First-principles data

Formula  Symmetry  Case  Functional  Remark  Result  lab value
BaFeIO₆  P312, no. 149  neutral barium interstitial, cell size N_atoms = 27  B1WC  not the ground state  net spin magnetisation per cell 13 Bohr magnetons; largest local magnetic moment (spin contribution) 4.090 Bohr magnetons  -
Mo₃V₃W₂  Immm, no. 71  -  PET-OMAD-S (machine-learned potential)  -  formation energy -0.10 eV/atom  -
O₈Pb₂TeU(001)  P2₁/c, no. 14  11.9 Å slab  HISS  doubtful: it includes the strain energy of another functional's geometry  surface energy per unit area 0.59 J/m^2  -
Ca₃Ni₆Pd₂Pt  C2/m, no. 12  silver substituting for nickel, 1 in every 18 substituted  PBEsol  doubtful: it relaxed to a cell whose proportions differ from the given one's by over 8%  energy of substitution 0.16 eV  -
Br₂Cl₄PtTl₂(101)  I4/mmm, no. 139  11.4 Å slab  r2SCAN  -  EA 5.21 eV  -
CaIr₃Ti₂  P4/mmm, no. 123  neutral calcium interstitial, 54-atom supercell, referenced to the pure elements  r2SCAN  doubtful  formation enthalpy 5.73 eV  -
Sc3Ag2Ga4  C2/m  (001) surface, 7.3 Å film  HISS  -  work function 4.33 eV  -
CdPbS₂  P1, no. 1  aluminum substituting for cadmium (site 3 of 3), 1 in every 6 substituted  N12  doubtful: it includes the strain energy of another functional's geometry  energy of substitution 0.01 eV  -
Y4RuCu3  P4/mmm  (110) surface, 9.6 Å film  r2SCAN  -  surface energy per unit area 1.25 J/m^2  -
Al₁₀Co₃NiTi₂  Amm2, no. 38  -  EAM (force field)  doubtful: it relaxed to a cell whose proportions differ from the given one's by over 8%  Voigt–Reuss–Hill shear modulus 35.29 GPa; Hill Young's modulus EH 91.58 GPa; highest Γ-point phonon frequency of the simulation cell 325.9 cm-1; ΔE_mix vs. I4/mmm TiNi₂Al₅ and I4/mmm TiCo₂Al₅ 0.18 meV/atom; νH 0.298; longitudinal sound speed in the polycrystalline material 5.496 km s⁻¹  -
AuCo₃Sn₂  P3̄m1, no. 164  -  r2SCAN+rVV10  -  electronic density of states near the Fermi level (within about 0.2 eV) 0.469 states/eV per atom; spin polarization near the Fermi level -31.83 %; largest local magnetic moment (spin contribution) 1.252 Bohr magnetons  -
GeLa₆Te₅(010)  C2/m, no. 12  6.7 Å slab  r2SCAN  -  electronic density of states near the Fermi level (within about 0.2 eV) 0.490 states/eV per atom  -
Pd5Sn2  Ibam  (010) surface, 12.5 Å film  PBEsol  doubtful  electronic density of states near the Fermi level (within about 0.2 eV) 0.474 states/eV per atom  -
monoclinic FeAsO4  P21/c  -  r2SCAN  not the ground state  minimum nearest-neighbour distance 1.676 Å  -
Pd₅Se₈  I4̄m2, no. 119  neutral selenium interstitial, Pd-rich limit, 26-atom supercell  LDA  doubtful: it includes the strain energy of another functional's geometry  formation enthalpy 0.29 eV  -
Au₄LaY  -  film with its surfaces parallel to the (101) planes, ~10 Å thick, outermost Au replaced by Ag  HSEsol+SOC  -  electronic density of states near the Fermi level (within about 0.2 eV) 0.413 states/eV per atom  -
OZr₃  P6₃22, no. 182  niobium substituting for zirconium, 1 in every 18 substituted  AM05  -  electronic density of states near the Fermi level (within about 0.4 eV) 0.699 states/eV per atom  -
CuZr₈(001)  I4/mmm, no. 139  6.3 Å slab  r2SCAN+D3(BJ)  -  work function 3.65 eV  -
In4Ga4Se7Te  Pm  Pb substituting for In (site 1 of 4), 1 in 8  LDA  doubtful: it includes the strain energy of another functional's geometry  energy of substitution 1.32 eV  -
ordered InSe₀.₇₅S₀.₂₅  Pmm2, no. 25  neutral sulfur-on-selenium antisite defect (site 3 of 3), 32-atom supercell, referenced to the pure elements  rVV10  -  formation enthalpy -0.27 eV  -
Al₄GeN₆Zn  Cm, no. 8  neutral zinc-on-aluminum antisite defect (site 2 of 2), 36-atom supercell, referenced to the pure elements  MACE-MPA-0+D3(BJ) (machine-learned potential)  -  formation enthalpy 3.46 eV  -
cubic perovskite SrFeO3  Pm-3m  -  WC  -  magnetic moment 0.69 μ_B/atom  saturation moment per atom = 0.7 μB (in a saturating field, 4 K, pulsed-field magnetization along [111])
KCaAs  P4/nmm  neutral K interstitial, 24-atom cell, from the pure elements  r2SCAN+D3(BJ)  doubtful: it includes the strain energy of another functional's geometry  formation enthalpy 1.20 eV  -
Pt₅Rh₄(110)  I4/mmm, no. 139  11.6 Å slab  r2SCAN  -  work function 5.49 eV  -
AlCr₄Te₈  F4̄3m, no. 216  neutral chromium monovacancy, cell size N_atoms = 26  r2SCAN  -  electronic density of states near the Fermi level (within about 0.4 eV) 0.381 states/eV per atom; spin polarization near the Fermi level 15.05 %; net spin magnetisation per cell 17.63 Bohr magnetons; largest local magnetic moment (spin contribution) 3.250 Bohr magnetons  -
β-magnesium silicide  -  ruthenium substituting for magnesium, 1 in every 32 substituted  HSE06  -  calculated E_gap (HOMO-LUMO) 0.000 eV  -
vacancy-ordered double perovskite Rb2ZrCl6  Fm-3m  neutral H interstitial, 36-atom cell, from the pure elements  BLYP  doubtful: it includes the strain energy of another functional's geometry  formation enthalpy 2.49 eV  -
Ga2NP  Pmc21  (110) surface, 12.1 Å film  HSE06  -  surface energy per unit area 0.68 J/m^2  -
Al₂CaZn₄  I4/mmm, no. 139  neutral nitrogen interstitial, cell size N_atoms = 28  MS-PBEl  -  electronic density of states near the Fermi level (within about 0.4 eV) 0.326 states/eV per atom  -
AsTiZr  I4/mmm, no. 139  -  SCAN+rVV10  -  V/N 17.5 Å³/atom  -
CdMgTe₃Zn(010)  Imm2, no. 44  6.7 Å slab  LDA  doubtful: it includes the strain energy of another functional's geometry  surface energy per unit area 0.45 J/m^2  -
BrTe₂ThTl(100)  P2₁/m, no. 11  9.1 Å slab  PBEsol  -  EA 4.50 eV  -